First-principles data

We ran r2SCAN meta-GGA on Mo2TaCN2 in Cm and found that its electron-phonon coupling constant λ is 0.426 and its electron MFP at room temperature is 7.511 nm.

When Al7P2AsSb4 in R3m (on the lattice of Ga7P2AsSb4) is calculated with optB86b-vdW, the calculated energy band gap is 0.42 eV.

We ran DFT-LDA on V4TiC4 in I4/m and found that its density of electronic states g(E) within roughly 0.2 eV on either side of the Fermi level is 0.588 states/eV per atom.

When Cu2AuSbS4 in I-42m (+2% uniaxial strain along [001], other dimensions held) is calculated with HSEsol (remark: doubtful), the calculated energy band gap is 0.46 eV.

We ran r2SCAN meta-GGA on Lu3N2 in P-3m1 (on the lattice of Sc3N2) and found that its ⟨dNN⟩ is 2.235 Å and its average distance from the Lu site to its first coordination shell is 2.259 Å.

We ran r2SCAN+rVV10 on GaPtNiLa in R3m and found that its E_form is -0.78 eV per atom.

We ran DFT-LDA on NaAlSeS in C2 (remark: doubtful: it relaxed to a cell whose proportions differ from the given one's by over 8%) and found that its electron effective mass m* is 0.22 mₑ.

When SrCuH3 in Cmc21 (at 10 GPa) is calculated with r2SCAN meta-GGA (remark: without LO-TO splitting), the ω_max(Γ) is 1687 cm^-1.

We ran r2SCAN+SOC on GaYMgGe2 in P3m1 and found that its E_form is -0.55 eV per atom.

We ran r2SCAN meta-GGA on Zn2HgTe3 in P3m1 and found that its E_form is -0.42 eV per atom.

We ran PET-OMat-S+D3(BJ) (machine-learned potential) on Al7NP3As3 in R3m and found that its lowest zone-center optical phonon frequency (negative if imaginary) is 42.32 cm^-1.

We ran EAM (force field) on CuAuCo2 in P4/mmm (remark: doubtful: it relaxed to a cell whose proportions differ from the given one's by over 8%; without LO-TO splitting) and found that its ω_max(Γ) is 244 cm^-1.

We ran r2SCAN meta-GGA on LiRbBr2 in Immm (at 3 GPa) and found that its first-shell Br bond distance (max.) is 2.471 Å and its ΔV/V is -12.21 %.

When VNbTaN3 in P-6 is calculated with SevenNet-0 (machine-learned potential) (remark: without LO-TO splitting), the ω_max(Γ) is 588 cm^-1.

We ran r2SCAN meta-GGA on AlIn3Se6 in R3 and found that its lowest zone-center optical phonon frequency (negative if imaginary) is 53.69 cm^-1.

We ran r2SCAN meta-GGA on NbTiSi in P4/nmm and found that its E_form is -0.59 eV per atom.

We ran r2SCAN meta-GGA on InRbSe in P2_1/m (remark: doubtful: so small a gap may close between the k-points) and found that its calculated energy band gap is 0.08 eV.

When Pt2ZrS3Se3 in P3m1 is calculated with rVV10, the compression modulus is 45 GPa.

Experimentally, unstrained TiPdGe (P-62m) has a volume of 15.52 Å³/atom (293 K, diffraction). When TiPdGe in P-62m (-0.5% uniaxial strain along [11-20]) is calculated with r2SCAN meta-GGA, the average volume per atom is 15.5 A^3/atom.

We ran HSE06 hybrid DFT on Sn3MgO4 in Cmcm and found that its calculated energy band gap is 0.00 eV.

We ran PET-OMAD-S (machine-learned potential) on AlScYN3 in P3m1 and found that its elastic stiffness coefficient c44 is 116.0 GPa, its Poisson's ratio (Voigt–Reuss–Hill average) is 0.250, its longitudinal sound speed in the polycrystalline material is 8.396 km s⁻¹, its transverse acoustic velocity vT in polycrystalline form is 4.845 km s⁻¹ and its θD from the mean sound velocity is 715.7 K.

When Cu2NiRh in Fm-3m is calculated with GGA-PBEsol, the lowest zone-center optical phonon frequency (negative if imaginary) is 169.7 cm^-1.

When WF3 in C2/m (+2.4% biaxial strain in the (001) plane) is calculated with LDA (VWN), the calculated Eg^dir is 0.548 eV.

When antiperovskite PtCr3N is calculated with SevenNet-0 (machine-learned potential) (remark: not the ground state), the lowest zone-center optical phonon frequency (negative if imaginary) is 86.33 cm^-1.